crystal & space group & case & method & cell volume per atom [Å^3/atom] & lab value \\
\hline
gold & - & +1% [110] uniaxial strain & AM05 & 17 & unstrained Au (Fm-3m): volume 16.96 Å³/atom (diffraction) \\
CuCo & P63/mmc & - & HSE12 & 12 & - \\
PdPt2Ir & P4/mmm & - & GGA-PBEsol & 15 & - \\
Ca2SrTe2Se & C2/m & - & r²SCAN & 32 & - \\
B20 RuGe & - & +1% [110] uniaxial strain & r²SCAN & 14 & - \\
Ag2Sc4BiAsSe4 & C222 & - & r²SCAN & 29 & - \\
AlNiRuMn & F-43m & +1.5% [001] uniaxial strain & SevenNet-0 (machine-learned potential) & 13 & - \\
calcium hexafluorotitanate & Fm-3m & - & GGA-PBEsol & 17 & CaTiF6 (R-3m): volume 16.99 Å³/atom (diffraction) \\